First-principles data

HfO6Si2 (space group C2, no. 5), using the GeSi2O6 cell parameters / DFT-r2SCAN (remark: doubtful) / direction-averaged hole mass mh (harmonic mean): 1.939 m_e
Y3Ni6Si2 (space group Im-3m), +2.4% uniaxial strain along [111], other dimensions held / DFT-PBE (remark: doubtful: the average over energy may be far from the value at the Fermi level itself, and can even change the other way) / density of states within about 0.4 eV of the Fermi energy: 0.781 states/eV per atom
antifluorite Li2Te (space group Fm-3m), +2.25% uniaxial strain along [001] / WC / calculated bandgap energy: 2.32 eV
bismuth selenide, isolated sheet / HSE06@PBE / E_vac − E_CBM: 4.91 eV
NiAgPt2 (space group P4/mmm) / DFT-PBEsol / density of states within about 0.2 eV of the Fermi energy: 1.051 states/eV per atom / mean Fermi velocity ⟨vF⟩: 3.416 10⁵ m/s / spin polarisation in the vicinity of the Fermi level: -29.52 % / largest local spin magnetic moment μ_spin: 0.711 Bohr magnetons
alpha-quartz silica (space group P3_221, no. 154) / HSE06@PBE / calculated bandgap energy: 7.67 eV; vs observed: band gap 9.0 eV (quartz, approximate)
Fe3Pd (space group Fm-3m, no. 225) / PET-OMat-S (machine-learned potential) / E_f: 0.09 eV/atom
In3GaP3As (space group Pmm2), +1.2% biaxial strain in the (001) plane / PET-OMat-S+D3(BJ) (machine-learned potential) / atomic volume: 25.0 Å³/atom
ScInAl4N6 (space group Cm) / DFT-PBEsol (remark: doubtful) / direction-averaged hole mass mh (harmonic mean): 1.614 m_e
ordered In0.5Al0.5Sb (space group Cm, no. 8), (010) plane strained biaxially by +1.5% / DFT-PBEsol (remark: doubtful: the gap is so narrow that the bands may be inverted) / CBM effective mass: 0.03 m_e
Al3As2P (space group Cc, no. 9) / PET-OMAD-S (machine-learned potential) / E_f: -0.48 eV/atom
Pb3HfZr2O9 (space group Cmmm) / DFT-r2SCAN (remark: doubtful) / CBM effective mass: 0.31 m_e
Cu3PS2Se2 (space group C2, no. 5), under +4.5% shear between [100] and [010] / DFT-PBEsol / mean distance to the closest neighbouring atom: 2.204 angstrom / min. Se–1NN distance: 2.272 angstrom / longest center-to-vertex distance in the Se coordination polyhedron: 2.432 angstrom
wurtzite gallium nitride (space group P6_3mc, no. 186), (0001) plane strained biaxially by +2% / PET-OMAD-S (machine-learned potential) / atomic volume: 11.7 Å³/atom; vs observed: unstrained GaN (P63mc): volume 11.52 Å³/atom (diffraction)
ordered Ga0.5Al0.5N (space group P3m1, no. 156) / GW (G₀W₀@PBE) / calculated bandgap energy: 3.89 eV
HfN5V2Zr2 (space group R-3m, no. 166) / DFT-PBEsol / density of states within about 0.2 eV of the Fermi energy: 0.502 states/eV per atom
wurtzite aluminum nitride (space group P6_3mc, no. 186) / PET-OMAD-S+D3(BJ) (machine-learned potential) / Voigt–Reuss–Hill shear modulus: 118.8 GPa / Hill-averaged Young's modulus: 298.1 GPa / c11: 383.1 GPa / c12: 139.2 GPa / c13: 102.2 GPa / c33: 370.4 GPa; vs observed: shear modulus 126 GPa (ceramic, hot-pressed), Young's modulus 300 GPa (technical ceramic, density 3.0 g/cm3), C11 410 GPa, C12 140 GPa, C13 99 GPa, C33 389 GPa
Ba2O6ScTa (space group Pmm2, no. 25) / DFT (LDA) (remark: doubtful) / E_f: -3.70 eV/atom
GeSSe2TeZn3 (space group Pm, no. 6) / DFT-PBE / atomic volume: 24.4 Å³/atom
S4VZr (space group P-6m2, no. 187), (0001) plane strained biaxially by +1% / HSE03 / largest local spin magnetic moment μ_spin: 1.222 Bohr magnetons
ordered InTe0.5Se0.5 (space group R3m, no. 160) / DFT (LDA) / E_f: -0.36 eV/atom
Ba3Nb2O9Pb (space group P6_3/mmc, no. 194), (0001) plane strained biaxially by -1% / DFT-PBEsol / perpendicular strain ε⊥ along the (0001) normal: 0.901 %
Cd3In2Pt3 (space group Pmm2, no. 25) / DFT-PBE / calculated bandgap energy: 0.00 eV
L12 Au3Ag (space group Pm-3m) / DFT-PBEsol / ρ: 16.99 g/cm3 / mean distance to the closest neighbouring atom: 2.891 angstrom / a-axis length: 4.088 angstrom / mean bond length between the Ag site and its 12 nearest neighbours: 2.891 angstrom
Al3GaIn2P6 (space group P3m1, no. 156) / GFN1-xTB (tight binding) / c44: 25.30 GPa / ν (Hill average): 0.303 / empirical Vickers hardness estimate: 4.806 GPa / speed of sound (longitudinal, polycrystalline): 5.766 km/s / transverse acoustic velocity vT in polycrystalline form: 3.064 km/s / Debye temperature (elastic): 357.9 K
Al2NiTi (space group Fm-3m, no. 225), at 4.5 gigapascals / DFT-PBEsol (remark: doubtful) / largest local spin magnetic moment μ_spin: 0.112 Bohr magnetons
Ag6Al5InO12 (space group P-31m) / DFT-PBEsol / atomic volume: 11.5 Å³/atom
CaLiN (space group Pnma, no. 62), (001) plane strained biaxially by +2% / DFT (LDA) / calculated lowest direct band-gap energy E_dir: 1.504 eV
NaS (space group Pm-3m) / DFT-PBEsol / atomic volume: 18.7 Å³/atom; vs observed: NaS (R-3m): volume 26.23 Å³/atom (diffraction)
ordered W0.5Mo0.5 (space group Cmme, no. 67), (001) plane strained biaxially by +0.8% / DFT (LDA) / density of states within about 0.2 eV of the Fermi energy: 0.558 states/eV per atom / strain energy Es: 3.211 meV/atom / average in-plane stress (tensile positive): 4.023 GPa
AlGaHgTe4 (space group I-4, no. 82) / PET-OMAD-S (machine-learned potential) (remark: without LO-TO splitting) / ω_max(Γ): 326 1/cm
As2Ga3P (space group P3m1, no. 156), using the In3PAs2 cell parameters / GFN1-xTB (tight binding) / compression modulus: 27 GPa